Computed values

| crystal | symmetry | system | method | remark | result | measured |
|---|---|---|---|---|---|---|
| elemental mercury | No. 191 | - | r²SCAN | - | volume 27 Å3/atom | Hg (P21/c): volume = 45.13 Å³/atom (diffraction) |
| Zr4Ni4GeSi3 | Pm | - | GGA-PBEsol | - | calculated band-gap energy 0.0 eV | - |
| Sn3SeO6 | P-1 | - | rev-vdW-DF2 | doubtful | mh* (harmonic average over directions) 2.454 m0 | - |
| W2TaTi | No. 123 | - | SevenNet-0 (machine-learned potential) | - | lowest ω_opt(Γ) (< 0 if imaginary) 49.05 cm-1 | - |
| Co5Y | No. 191 | - | GGA-PBEsol | - | DOS near EF (about ±0.2 eV) 1.573 states/eV per atom; electron spin polarization in an energy window around EF -76.48 %; maximum spin magnetic moment on a single atom 1.460 Bohr magnetons | ordered moment = 1.77 μB (CaCu5 type, for Co, 2c site, neutron diffraction) |
| SnSrS3 | No. 160 | - | LDA | - | effective mass of electrons 0.25 m0 | - |
| rutile stannic oxide | - | +3% biaxial strain in the (001) plane | rigid-ion Morse (force field) | - | volume 12 Å3/atom | unstrained SnO2 (P42/mnm): volume = 11.91 Å³/atom (diffraction) |
| ordered Ge0.125Si0.875C | No. 6 | on the lattice of SnSi7C8 | GGA-PBEsol | without LO-TO splitting | top zone-centre optical mode 853 cm-1 | - |
| CrWS2Se2 | No. 156 | +3.38% shear strain between [11-20] and [0001] | HSE03 | - | calculated minimum direct band gap 0.759 eV | - |
| B1 cadmium(II) selenide | - | started as Pmmn | PBE+D4 | doubtful | DOS near EF (about ±0.4 eV) 0.170 states/eV per atom | - |
| Ni2RuIrSi4 | No. 6 | - | GGA-PBEsol | - | volume 13 Å3/atom | - |
| Sn2CuAu | No. 51 | +3% uniaxial strain along [010] | GGA-PBE | - | volume 22 Å3/atom | - |